Simulation summary

## SrRuNiO$_6$ in P312, No. 149
PBEsol results
density of states within about 0.2 eV of the Fermi energy: 0.554 states/eV per atom
spin polarization ratio near the Fermi energy: 62.20 %
G$_H$: 30.18 GPa
Young's modulus E in the Hill approximation: 82.57 GPa
elastic modulus C$_{11}$: 197.4 GPa
elastic modulus C$_{12}$: 115.4 GPa

## CdLa3O in Pm-3m, +1% uniaxial strain along [110]
optB88-vdW results
strain energy: 0.631 meV atom⁻¹
tension-positive uniaxial stress: 0.762 GPa

## CsClF$_2$ in Pnnm, No. 58
r2SCAN+D3(BJ)-ATM results
directional harmonic mean hole mass ⟨1/m$_h$*⟩⁻¹: 4.210 m₀

## KNbTe$_2$ in P-6m2, No. 187
TASK results
directional harmonic mean hole mass ⟨1/m$_h$*⟩⁻¹: 0.860 m₀

## LaBiFe$_2$O$_6$ in R32, No. 155
AM05+U results
atomic volume: 12 A^3/atom

## AlP in P42/mnm, +1.5% biaxial strain in the (100) plane
BEEF-vdW results
calculated bandgap: 1.8 eV
measured: unstrained AlP (F-43m): band gap 2.45 eV (300 K, indirect absorption edge)

## ZrSn3S5Se3 in R3m
MACE-MPA-0 (machine-learned potential) results
elastic modulus C$_{44}$: 17.54 GPa
Voigt-Reuss-Hill Poisson ratio ν$_{VRH}$: 0.239
polycrystalline P-wave velocity: 3.562 km s⁻¹
polycrystalline transverse sound velocity: 2.085 km s⁻¹
θ$_D$ from the mean sound velocity: 234.0 K

## YZn3N3 in P63/mmc
PBEsol results
atomic volume: 12 A^3/atom